rev-vdW-DF2 predicts that hexagonal TaWSe₂Te₂ in P6̄m2 ([11̄00] axis strained uniaxially by -2%) has an atomic volume of 23.4 Å3/atom. DFT-PBEsol gives rhombohedral CuTiO₂ in R3̄m ((0001) biaxial strain, ε = +4.5%) a theoretical E_gap of 0.00 eV. DFT-r2SCAN predicts that tetragonal Sr₂FeTaO₆ in P4/mmm has an atomic volume of 12.7 Å3/atom. Measurements on Sr2FeTaO6 (P21/c) find a volume of 12.57 Å³/atom (diffraction). MS2 gives In2GaAlS6 in R3 a theoretical E_gap of 1.49 eV. PBE+D3(BJ) predicts that tetragonal LiYZn₆P₅ in I4mm has an atomic volume of 17.3 Å3/atom. rigid-ion Morse (force field) gives GeSiO4 in Cmmm (+3% uniaxial strain along [010], other dimensions held) a frequency of the lowest Γ-point optical mode (negative values denote imaginary frequencies) of 157.8 cm^-1. DFT-PBEsol predicts that orthorhombic GeSnSSe in Amm2 (P = 6 GPa) has an electronic density of states near the Fermi level (within about 0.2 eV) of 0.030 states/eV per atom. DFT-PBE gives triclinic Li₂Al₂SiGe₃O₁₂ in P1 ([100] axis strained uniaxially by -0.8%) an electron band mass of 0.45 m_0.